- ClOV, 2D sheet: PBE+U IP 6.91 eV
- CdCu2O3 [I-4m2]: LAK (remark: doubtful: it includes the strain energy of another functional's geometry) formation energy -0.98 eV atom⁻¹
- tetragonal BaHfO$_{6}$Ti$_{2}$ [P4/mmm]: DFT (PBEsol) D$_{calc}$ 7.244 g cm⁻³, mean NN distance 2.063 angstrom, lattice parameter a 3.900 angstrom, c 7.648 angstrom, average distance from the Ti site to its 6 nearest neighbors 1.945 angstrom
- monoclinic PtS$_{2}$Se$_{2}$V [P2/m]: PBE+D3(BJ) formation energy -0.52 eV atom⁻¹
- orthorhombic Ba$_{3}$O$_{9}$PbTi$_{2}$ [Amm2], at 8 GPa: DFT (PBE) atomic volume 13.4 Å3/atom
- tetragonal O$_{4}$SiZn$_{2}$ [I-42d], +1.5% biaxial strain in the (001) plane, other dimensions held: DFT (PBE) calculated direct gap E$_{g}$,dir 2.572 eV [experimental value: unstrained O4SiZn2 (willemite, R-3): band gap 5.4 eV]
- Mo4S5Te3 [Pm], +3% uniaxial strain along [010], other dimensions held: PBE+D3(BJ) mean NN distance 2.481 angstrom, shortest Te–X distance (X in the first shell) 2.687 angstrom, maximum distance from Te to its first-shell neighbors 2.715 angstrom
- hexagonal NiTi [P-6m2], at 7.5 GPa: DFT (PBEsol) atomic volume 12.5 Å3/atom [experimental value: NiTi (P21/m) at ambient pressure: volume 13.64 Å³/atom (diffraction)]
- trigonal Mn$_{3}$Ni$_{2}$PtSb$_{3}$ [P3m1]: PW91 magnetic moment per atom 1.33 μB/atom
- tetragonal Bi$_{3}$In$_{4}$Sb [P4mm]: PET-OMAD-S (machine-learned potential) atomic volume 28.7 Å3/atom
- orthorhombic Ge$_{4}$VW [Pmc2$_{1}$]: DFT-LDA atomic volume 15.0 Å3/atom
- rhombohedral ordered CoGe$_{0.25}$Si$_{0.75}$ [R3], +1% biaxial strain in the (0001) plane: DFT (PBE) atomic volume 11.5 Å3/atom
- monoclinic Bi$_{2}$Sc$_{2}$Se$_{3}$Te$_{3}$ [Cm], at 1.5 GPa: PBE+D3(BJ) atomic volume 26.8 Å3/atom
- orthorhombic Si$_{4}$Ti$_{2}$VW [Pmmm]: DFT (PBEsol) formation energy -0.40 eV atom⁻¹
- wurtzite GaN, -2% uniaxial strain along [0001]: GW (G₀W₀@PBE) calculated direct gap E$_{g}$,dir 3.183 eV [experimental value: unstrained GaN (wurtzite, P63mc): band gap 3.42 eV]
- MgAg2SiTe4 [Ama2]: DFT (PBE) (remark: doubtful: it includes the strain energy of another functional's geometry) formation energy -0.17 eV atom⁻¹